Computed values

When Mo₂ZrHfGe₂ (space group I4mm, #107) is calculated with mBEEF, the density of states within about 0.2 eV of the Fermi level is 0.490 states/eV per atom. When γ′-Ni3Al (space group Pm-3m) (+1.6% biaxial strain in the (001) plane) is calculated with PBEsol, the density of states within about 0.2 eV of the Fermi level is 0.920 states/eV per atom, the mean Fermi velocity is 2.347 10⁵ m/s, the spin polarisation near the Fermi level is -37.66 %, the largest spin moment on one atom is 0.258 μB, the energy relative to the unstrained cell is 3.683 meV/atom and the mean in-plane stress, positive in tension is 3.147 GPa. In experiments on unstrained Ni3Al (cubic Cu3Au type (L1_2), Pm-3m), the ordered moment is 0.075 μB (for Ni, magnetisation). When Rh₅Mg (space group R32, #155) (P = 3 GPa) is calculated with HSE06, the density of states within about 0.2 eV of the Fermi level is 0.906 states/eV per atom. We ran optB86b-vdW on CaZnN (space group P42/mmc) and found that its density of states within about 0.2 eV of the Fermi level is 0.406 states/eV per atom.